DFT results

- Na2Cd2F4BrCl (space group I4mm): DFT-HSE06 theoretical band gap 4.26 eV
- Pb4SiGe3 (space group R3m), on the lattice of Sn4SiGe3: DFT-HSE06 theoretical band gap 0.00 eV
- SnFBr (space group C2/m), at 6 GPa: DFT-HSE06 theoretical band gap 2.71 eV
- strontium nitride fluoride (space group R-3m, No. 166): vdW-DF-cx theoretical band gap 1.59 eV
- Pb4Mg3S7 (space group R-3m, No. 166), +1.5% uniaxial strain along [0001]: DFT-HSE06 theoretical band gap 0.32 eV
- Al2AuAgLa8 (space group I4/mmm, No. 139), +4.5% shear strain between [100] and [001]: DFT-HSE06 theoretical band gap 0.00 eV
- WTiGe (space group P4/nmm, No. 129): r2SCAN+SOC theoretical band gap 0.00 eV
- AsTeF (space group P63mc): DFT-PBEsol theoretical band gap 1.10 eV
- GaIn5N4As2 (space group P1, No. 1): vdW-DF2 theoretical band gap 0.00 eV
- K2GeBr4 (space group C2/m, No. 12), on the lattice of K2SnBr4: r2SCANh theoretical band gap 3.12 eV
- AlZnNiZr (space group P-3m1, No. 164), on the lattice of ZrNiAuAl: r2SCAN+rVV10 theoretical band gap 0.00 eV
- SnIrMnTi (space group F-43m, No. 216): HISS+SOC theoretical band gap 1.52 eV
- c-boron phosphide: mBEEF theoretical band gap 1.58 eV [experiment: band gap = 2.0 eV (298 K)]
- AlB2N3 (space group Imm2, No. 44), at 4 GPa: rSCAN theoretical band gap 3.68 eV
- CdAg2SiTe4 (space group I-42m, No. 121): DFT-HSE06 theoretical band gap 1.10 eV
- La2SH4 (space group R-3m, No. 166): DFT-HSE06 theoretical band gap 2.82 eV
- B2NP (space group Pmc21), +3.6% biaxial strain in the (001) plane: TASK theoretical band gap 1.26 eV
- ZrMoN (space group P4/nmm), at 16 GPa: DFT-HSE06 theoretical band gap 0.00 eV
- CdInIr2 (space group P4/mmm, No. 123): AM05 theoretical band gap 0.00 eV
- Ti2HfGeO8 (space group Cmmm, No. 65), on the lattice of HfSn2GeO8: DFT-HSE06 theoretical band gap 3.23 eV
- BiBaNa (space group F-43m, No. 216): DFT-r2SCAN theoretical band gap 1.16 eV
- MgPb4TeSe4 (space group I4/m, No. 87), on the lattice of Pb4CdTeSe4: TM theoretical band gap 0.93 eV
- ordered Ga0.5Al0.5As (space group P3m1, No. 156): DD-RSH-CAM theoretical band gap 1.61 eV
- α-AgGaO2 (space group R-3m), +1% uniaxial strain along [11-20]: GW (G0W0@HSE06) theoretical band gap 2.41 eV [experiment: unstrained AgGaO2 (α, delafossite, R-3m): band gap = 2.38 eV]
- InSbS3 (space group C2/m, No. 12), +0.5% biaxial strain in the (100) plane: DFT (LDA) theoretical band gap 0.96 eV
- Au4Si (space group I-42m, No. 121), -4.5% uniaxial strain along [110], other dimensions held: DFT-r2SCAN theoretical band gap 0.00 eV
- Ga6HfMg (space group P4/mmm, No. 123): DFT-PBEsol theoretical band gap 0.00 eV
- B1 magnesium oxide, -0.8% uniaxial strain along [110]: QSGW theoretical band gap 9.02 eV [experiment: unstrained MgO (Fm-3m): band gap = 7.8 eV]
- ordered Hf0.75Zr0.25C (space group Pm-3m, No. 221): DFT-r2SCAN theoretical band gap 0.00 eV
- Ge5Si7 (space group P3m1, No. 156): HISS theoretical band gap 1.26 eV
- Nb4Se3S (space group P-6m2), at 15 GPa: DFT-HSE06 theoretical band gap 0.00 eV
- silica (space group P21/c, No. 14): HISS theoretical band gap 8.57 eV [experiment: SiO2 (amorphous, fused silica): band gap = 9.0 eV (298 K)]